Simulation summary

tetragonal MoTaN [P4/nmm], under biaxial strain of -1.5% in the (110) plane by r²SCAN → unit-cell edge length a 3.070 Å, unit-cell edge length c 7.718 Å, mass density 13.28 g cm⁻³, mean NN distance 2.168 Å, minimum first-shell coordination distance d_min of Ta 2.172 Å, maximum first-shell bond length around tantalum 2.233 Å; vs experiment: unstrained MoTaN (P4/nmm): a = 3.081, c = 7.8 Å (diffraction)
tetragonal NbTaHfN3 [I4mm], cell parameters taken from HfTaNbC3 by SCAN → theoretical band gap 0.00 eV
orthorhombic MnCuSeTe [Fmm2] by rev-vdW-DF2 (remark: not the ground state; doubtful) → near-Fermi-level density of states (DOS, window half-width ≈ 0.4 eV) 0.718 states/eV per atom, spin polarization ratio near the Fermi energy -2.18 %
MoReS4, sheet, +0.8% biaxial strain in its plane by PBE → near-Fermi-level density of states (DOS, window half-width ≈ 0.2 eV) 0.584 states/eV per atom, strain energy Es 1.116 meV atom⁻¹, mean normal membrane stress (tension positive) 0.576 N/m
orthorhombic LaSO [Cmce], uniaxially strained by +1.5% along [100] by PBEsol+D3(BJ) → electron effective mass 0.64 m₀
tetragonal PdPt3Fe12 [I4/mmm], uniaxially strained by -1% along [001] by PBEsol → average volume per atom 12.3 Å^3/atom
monoclinic V3TiO8 [P2/m], at 10 gigapascals by rSCAN → near-Fermi-level density of states (DOS, window half-width ≈ 0.4 eV) 0.395 states/eV per atom, spin polarization ratio near the Fermi energy 99.37 %, largest atomic spin magnetic moment 1.270 μ_B
Cs3AgS [P63/mmc] by r²SCAN → unit-cell edge length a 8.563 Å, unit-cell edge length c 8.574 Å, mass density 3.286 g cm⁻³, mean NN distance 3.478 Å
monoclinic Cr2FeKO8 [C2/m], under biaxial strain of +1% in the (001) plane by PBE (remark: doubtful) → electron effective mass 1.15 m₀
trigonal AlCoAg2 [P3m1], at 2.5 gigapascals by PBEsol → near-Fermi-level density of states (DOS, window half-width ≈ 0.2 eV) 0.653 states/eV per atom, spin polarization ratio near the Fermi energy -29.95 %, largest atomic spin magnetic moment 0.998 μ_B
hexagonal hafnium nitride (HfN) [P6_3/mmc], at 15 gigapascals by PBEsol → average volume per atom 10.8 Å^3/atom; vs experiment: HfN (Fm-3m) at ambient pressure: volume 11.53 Å³/atom (diffraction)
Sn2S3Se [Ima2], +1% biaxial strain in the (001) plane by PBE → theoretical lowest direct band-gap energy E_dir 0.788 eV
hexagonal cadmium telluride by HSE06@PBE → theoretical band gap 1.27 eV; vs experiment: CdTe (wurtzite, P63mc): band gap 1.53 eV (nanostructure, micro-photoluminescence)
TiTaRu2 [Fm-3m] by PBEsol → lowest Γ-point phonon frequency excluding acoustic modes (imaginary reported as negative) 168.2 cm^-1
hexagonal BeLiAs [P6_3/mmc] by PBEsol → heat of formation -0.41 eV/atom
monoclinic PtTiS2Se2 [C2/m] by rev-vdW-DF2 → average volume per atom 21.1 Å^3/atom
orthorhombic potassium triselenide (K2Se3) [Cmc2_1] by r²SCAN → electron effective mass 0.48 m₀
monoclinic PbGeI4 [C2/m] by PET-OMat-S (machine-learned potential) → average volume per atom 39.4 Å^3/atom
wurtzite InP [P63mc] by LDA → bulk modulus B 71 GPa; vs experiment: InP (F-43m): bulk modulus 71 GPa (from measured elastic constants)
wurtzite GaN [P63mc], +2% uniaxial strain along [1-100] by PBE → average strain perpendicular to the loading direction -0.446 %
orthorhombic SnSrRb2IBr5 [Pmmm] by LAK (remark: doubtful: it includes the strain energy of another functional's geometry) → heat of formation -1.78 eV/atom
cubic cobalt (Co) [Fm-3m] by SevenNet-0 (machine-learned potential) → bulk modulus B 122 GPa; vs experiment: bulk modulus 187 GPa (fcc)
rhombohedral antimony [R-3m] by PBE → unit-cell edge length a 4.379 Å, unit-cell edge length c 11.48 Å, mass density 6.365 g cm⁻³, mean NN distance 2.954 Å, d_min(Sb–any atom) 2.954 Å; vs experiment: a = 4.31, c = 11.25 Å (rhombohedral), density 6.7 g/cm³ (rhombohedral, 293 K)
orthorhombic Zn4Mg3S3Se4 [Imm2] by vdW-DF-cx → orientationally averaged effective hole mass (harmonic average) 0.443 m₀
monoclinic ordered CrW0.5Mo0.5N2 [Cm], under biaxial strain of +2.4% in the (100) plane by LAK → average volume per atom 9.8 Å^3/atom
cubic RbPbBr3 [Pm-3m], on the lattice of CsPbBr3 by LDA → theoretical lowest direct band-gap energy E_dir 1.415 eV
monoclinic ordered Ge2.5Sn0.5N4 [Pm] by rev-vdW-DF2 (remark: doubtful: it includes the strain energy of another functional's geometry) → heat of formation 0.00 eV/atom
orthorhombic yttrium niobate (YNbO4) [Pmn2_1] by MACE-MPA-0 (machine-learned potential) → lowest Γ-point phonon frequency excluding acoustic modes (imaginary reported as negative) -46.50 cm^-1
tetragonal Al2NiTi [I4/mmm], uniaxially strained by +1.5% along [001] by MEAM (force field) (remark: doubtful: it relaxed to a cell whose proportions differ from the given one's by over 8%; without LO-TO splitting) → highest optical phonon frequency at Γ 391 cm^-1
monoclinic Al7Ni5Co2 [P2/m] by MEAM (force field) → average volume per atom 11.9 Å^3/atom
L12 FePd3 [Pm-3m], +2.4% equibiaxial strain in (001), other strain components zero by PET-OMat-S (machine-learned potential) → strain energy Es 17.54 meV atom⁻¹, average in-plane stress (tensile positive) 7.529 GPa
rhombohedral ordered HgSe0.5Te0.5 [R3m] by Stillinger-Weber (force field) (remark: without LO-TO splitting) → highest optical phonon frequency at Γ 206 cm^-1